{"formula": "B1 cesium fluoride", "case": "+3% equibiaxial strain in (001), other strain components zero", "xc": "GGA-PBEsol", "remark": "without LO-TO splitting", "highest zone-center phonon frequency [cm⁻¹]": 115, "experiment": "CsF (Fm-3m): highest zone-centre phonon = 127 cm⁻¹ (film, far-infrared transmission)"}
{"formula": "W2Ni", "sg": "Fm-3m, no. 225", "xc": "PET-OMat-S (machine-learned potential)", "remark": "without LO-TO splitting", "highest zone-center phonon frequency [cm⁻¹]": 199}
{"formula": "In4B2NSb5", "sg": "P3m1, no. 156", "xc": "MACE-MPA-0 (machine-learned potential)", "remark": "without LO-TO splitting", "highest zone-center phonon frequency [cm⁻¹]": 659}
{"formula": "3R-MoSSe", "sg": "R3m", "xc": "SevenNet-l3i5+D3(BJ) (machine-learned potential)", "remark": "without LO-TO splitting", "highest zone-center phonon frequency [cm⁻¹]": 417, "experiment": "MoSSe (Janus 2H-type monolayer, P3m1): highest zone-centre phonon = 444 cm⁻¹ (monolayer, 10 K, Raman)"}